When GaSe (P-6m2) is measured, the band gap is 1.94 eV (band-edge photoluminescence peak). Calculations on GaSe (Pnnm, No. 58) with PBEsol yield a calculated band gap of 1.13 eV. Calculations on InB3AsBi3 (Amm2, No. 38) with PBEsol yield an incompressibility of 67 GPa.